DFT results

crystal  symmetry  system  measured  functional  remark  result
ThOS  P4/nmm  -  -  r²SCAN  -  static dielectric constant 24.7
YAl2N3  Cmc2_1  -  -  PBE  doubtful: it includes the strain energy of another functional's geometry  enthalpy of formation -1.37 eV/atom
MnFe2Ni(110) surface  P4/mmm  3.4 Å slab  -  PBE  doubtful: it includes the strain energy of another functional's geometry  γ_surf 2.49 J m⁻²
Ti  P6/mmm  (0001) surface, 12.1 Å film  Ti (phase not stated): mean surface energy = 1.7 J/m² (high temperature, printed temperature unit doubtful)  MEAM (force field)  -  γ_surf 1.86 J m⁻²
In2TeSe  Cm  nanosheet, 1L  -  rev-vdW-DF2  -  computed E_gap 1.36 eV
W2MoSi6(001) surface  C222  19.8 Å slab  -  PBEsol  -  vacuum work function 4.35 eV
In3AlAs2PSb  Amm2  -  -  r²SCAN  -  computed E_gap 0.37 eV
MgCdSe2(11-20) surface  P3m1  6.5 Å slab  -  PBE  -  computed smallest valence-to-conduction band gap at the same k-point 2.163 eV
Pt3NiSi4  Pmc2_1  -  -  PBE  -  unit cell dimension a 3.557 Å; cell parameter along the b axis 11.89 Å; cell length c 5.526 Å; density 10.75 g/cc; mean distance to the closest neighbouring atom 2.391 Å; mean Ni–neighbor distance (10 nearest neighbors) 2.600 Å
RbLuSe2  R-3m  neutral vacant Lu site (Va_{Lu}), pure-element reservoirs, 28-atom supercell  -  PBE+D3(BJ)  doubtful: it includes the strain energy of another functional's geometry  formation enthalpy 8.31 eV
NiAl3(11-20) surface  R-3m  5.7 Å slab  -  PBE  -  mean density of states in a window of roughly ±0.2 eV centred on EF 0.542 states/eV per atom
SrZrAg2Ga2  Imm2  (100) surface, 4.3 Å film  -  PBE  -  vacuum work function 3.33 eV
Si2N2O  Cmc21  (010) surface, 5.5 Å film  -  PBEsol  -  ionization potential 6.40 eV
hexagonal CdS(10-10) surface  -  10.7 Å slab  -  CHGNet 0.3.0+D3(BJ) (machine-learned potential)  -  γ_surf 0.41 J m⁻²
4H-NbSe2  -  -  volume = 21.56 Å³/atom (diffraction)  PBE+D3(BJ)  -  average volume per atom 20.6 A^3/atom
SnGe  Imm2  In substituting for Sn (In_{Sn}) (site 5 of 5), 1 of 15 replaced  -  r²SCAN  -  mean density of states in a window of roughly ±0.4 eV centred on EF 0.113 states/eV per atom
CdMg3O4  Pm  neutral vacant Cd site (Va_{Cd}), pure-element reservoirs, 32-atom supercell  -  TPSS  doubtful: it includes the strain energy of another functional's geometry  formation enthalpy 4.83 eV
Hf2Zr3S10  C2/m  nanosheet, 1L  -  r²SCAN  doubtful: it includes the strain energy of another functional's geometry  enthalpy of formation -1.81 eV/atom
WMo3S7Te  P3m1  Sc substituting for Mo (Sc_{Mo}) (site 3 of 3), 1 of 9 replaced  -  vdW-DF-C09  doubtful: it includes the strain energy of another functional's geometry  substitutional energy -0.39 eV
CoAg  R-3m  (11-20) surface, 6.7 Å film  -  PBEsol  -  mean density of states in a window of roughly ±0.2 eV centred on EF 1.044 states/eV per atom; spin polarization near EF -72.88 %; maximum spin magnetic moment on a single atom 1.829 μB
Mg2HfSnO6  R3  -  -  WC  doubtful  hole effective mass mh* harmonically averaged over directions 2.081 mₑ
SnSi2O6  C2  N substituting for O (N_{O}) (site 2 of 3), 1 of 24 replaced  -  revPBE  doubtful: it includes the strain energy of another functional's geometry  substitutional energy 4.91 eV
lonsdaleite Ge(10-11) surface  -  d_slab = 10.9 Å, hydrogen termination  -  PBE  -  E_vac − E_CBM 3.80 eV
WMoSTe3  C2/m  -  -  rVV10  -  mean layer spacing 6.958 Å
Nb2V2CN3(100) surface  Imm2  4.3 Å slab  -  PBEsol  -  vacuum work function 3.99 eV
HfZrSi2  P21/m  (010) surface, 3.8 Å film  -  PW91  -  vacuum work function 3.73 eV
PtSTe  -  nanosheet  -  LDA+SOC  doubtful  E_vac − E_CBM 4.21 eV
Sn2CGe  P-4m2  neutral C on the Ge site (C_{Ge}), pure-element reservoirs, 32-atom supercell  -  PET-MAD-S 1.6 (machine-learned potential)  -  formation enthalpy 1.58 eV
Mg5Se2Te3  C2/m  Mn substituting for Mg (Mn_{Mg}) (site 3 of 3), 1 of 15 replaced  -  SevenNet-0 (machine-learned potential)  -  substitutional energy 1.49 eV
Al8C3Ge3  Cm  -  -  LDA  -  mean density of states in a window of roughly ±0.4 eV centred on EF 0.168 states/eV per atom
YVO4(110) surface  I4_1/amd  5.0 Å slab  -  RPBE  -  ionization potential 7.42 eV
Co3Fe2NiP4  Pmm2  -  -  LDA  doubtful: it includes the strain energy of another functional's geometry  alloy formation enthalpy from the Pmm2 parent compounds Co3Ni3P4 and Co3Fe3P4 -22.74 meV atom⁻¹